Computed values

| Formula | Space group | System | Functional | Remark | Result | expt. |
|---|---|---|---|---|---|---|
| MgZnSSe(11-20) surface | P3m1, #156 | d_slab = 4.0 Å | GGA-PBE | - | calculated electronic band gap 3.10 eV | - |
| ZrGeO4 | I41/a | (001) surface, 7.9 Å film | PBE+rVV10L | - | calculated electronic band gap 3.83 eV | - |
| SnGe15 | P3m1 | neutral Ge vacancy (site 6 of 15), 48-atom cell | r²SCAN | doubtful: the moment doesn't fit the electron count, so bands are partly filled on this k-mesh | calculated occupied-unoccupied gap 0.000 eV | - |
| ZrAs2 | Pnma, #62 | Bi_{As} defect (7-fold site), 1 out of 16 | optB88-vdW | doubtful: it includes the strain energy of another functional's geometry | substitutional energy 1.45 eV | - |
| Hf2Mo2C3 | R3m, #160 | neutral v_{C} defect (site 1 of 3), 28-atom simulation cell | r²SCAN | - | mean density of states in a window of roughly ±0.4 eV centred on E_F 0.414 states/eV per atom | - |
| Zn4S3Se | Amm2, #38 | - | GGA-PBE | - | lattice constant a 3.901 Å; cell parameter along the b axis 7.806 Å; unit-cell edge length c 11.03 Å | - |
| TiGe2 | Immm | (010) surface, 7.0 Å film | GGA-PBEsol | - | E_vac − E_F 4.30 eV | - |
| rock salt NaBr(110) surface | Fm-3m, #225 | d_slab = 6.3 Å | GGA-PBEsol | - | mean nearest-neighbour distance 2.911 Å; z_max − z_min of the slab's atomic positions 4.195 Å; separation of the closest pair of atoms 2.860 Å | - |
| BeTe(110) surface | F-43m, #216 | d_slab = 13.9 Å | HSE06@PBE | - | calculated electronic band gap 2.17 eV | bulk BeTe (F-43m): band gap 2.8 eV (indirect) |
| SnGe | R-3m, #166 | - | PET-OMat-S (machine-learned potential) | - | heat of formation 0.10 eV atom⁻¹ | - |
| InAl2N3 | P2_1, #4 | Sn_{In} defect, 1 out of 4 | PBEsol+D3(BJ) | doubtful | total magnetization of the cell 0.090 μ_B; largest atomic spin magnetic moment 0.011 μ_B | - |
| Li3AlGa2S3Se3 | Cm, #8 | neutral v_{Li} defect (site 2 of 2), 36 atoms per supercell, pure elements as reference | rVV10 | - | ΔE_f 2.47 eV | - |
| Fe3Ni3Au2 | P2/m | - | GGA-PBEsol | - | mean density of states in a window of roughly ±0.4 eV centred on E_F 0.864 states/eV per atom; spin polarisation in the vicinity of the Fermi level -60.18 %; largest atomic spin magnetic moment 2.809 μ_B | - |
| SnO | Pmn2_1, #31 | ultrathin sheet, thickness 1 layer | LDA | doubtful: it relaxed to a cell whose proportions differ from the given one's by over 8% | CBM depth below vacuum 3.33 eV | SnO (P4/nmm): electron affinity 3.8 eV (printed film about 4 nm thick, UPS) |
| Mo3Sb7 | Im-3m | - | WC | doubtful | mean density of states in a window of roughly ±0.4 eV centred on E_F 0.719 states/eV per atom | - |
| rhombohedral BiI3 | - | ultrathin sheet, 2-layer-thick film | LDA | - | E_vac − E_VBM 6.64 eV | BiI3 (R-3): ionisation energy 6 eV (film, ultraviolet photoelectron spectroscopy) |
| CsCl-type TiZn(110) surface | - | d_slab = 8.8 Å | SevenNet-l3i5 (machine-learned potential) | - | γ_surf 1.32 J/m^2 | - |
| Hf2Zr2N3 | R3m, #160 | - | GGA-PBE | - | volume 13.7 A^3/atom | - |
| ZrNb3Si2C6 | P3m1, #156 | N_{C} defect (site 5 of 6), 16.7% N doping | rSCAN | - | mean density of states in a window of roughly ±0.4 eV centred on E_F 0.390 states/eV per atom | - |
| Pb5S4Se(11-20) surface | R-3m, #166 | d_slab = 6.4 Å | GGA-PBE | - | E_vac − E_F 4.08 eV | - |
| CaTiO2Te(11-20) surface | P3m1, #156 | d_slab = 3.7 Å | GGA-PBE | - | E_vac − E_VBM 4.73 eV | - |
| NiSi3P4 | I-42m, #121 | - | WC | - | calculated largest gap near E_F 0.283 eV; calculated occupied-unoccupied gap 0.283 eV | - |
| ZnHgSSe | Pmm2, #25 | Cu_{Hg} defect, 1 out of 8 | r²SCAN | - | substitutional energy 0.29 eV | - |
| MgO | Fm-3m | (001) surface, 8.4 Å film | HSE | - | E_vac − E_VBM 6.36 eV | MgO (Fm-3m): ionisation energy 6.7 eV (MIES) |
| Mo2SeS2Te | - | ultrathin sheet | GGA-PBEsol | - | mixing energy relative to isostructural Mo2S3Te and Mo2Se3Te sheets -4.524 meV/atom | - |
| BiTaSe4 | P-6m2, #187 | Pb_{Bi} defect, -1.5% (0001) epitaxial strain, dopant fraction 1/4 | PBE+D3(BJ) | - | substitutional energy 0.19 eV | - |
| Ge2SiN4 | I-42d, #122 | - | GGA-PBE | - | lattice constant a 6.810 Å; unit-cell edge length c 6.684 Å; mass density 4.915 g cm⁻³; mean nearest-neighbour distance 1.790 Å; average distance d_avg from Si to the 4 nearest atoms 1.757 Å | - |
| InAl3N4 | Cm, #8 | neutral v_{Al} defect (site 1 of 3), 32-atom simulation cell | HSE | - | calculated occupied-unoccupied gap 0.801 eV; total magnetization of the cell 3 μ_B; largest atomic spin magnetic moment 0.531 μ_B | - |
| AuSn4 | - | thin film exposing the (001) face, ~10 Å thick, outermost Sn replaced by Pd | GGA-PBEsol | - | mean nearest-neighbour distance 2.619 Å; vertical distance between the top and bottom atoms 7.061 Å; nearest-neighbour separation between a substitutional atom and the host film 2.522 Å | - |
| MgFe2O3(001) surface | I4/mmm, #139 | d_slab = 6.4 Å | LDA | - | mean density of states in a window of roughly ±0.2 eV centred on E_F 0.823 states/eV per atom; spin polarisation in the vicinity of the Fermi level -91.38 %; largest atomic spin magnetic moment 3.685 μ_B | - |
| SnBiSbTe4 | - | neutral Te vacancy (next to 3 Sb and 3 Sn) in a sheet, 28-atom cell | GGA-PBEsol | - | CBM depth below vacuum 4.24 eV | - |
| corundum-type In2O3(0001) surface | - | d_slab = 7.4 Å | r²SCAN | - | γ_surf 1.29 J/m^2 | - |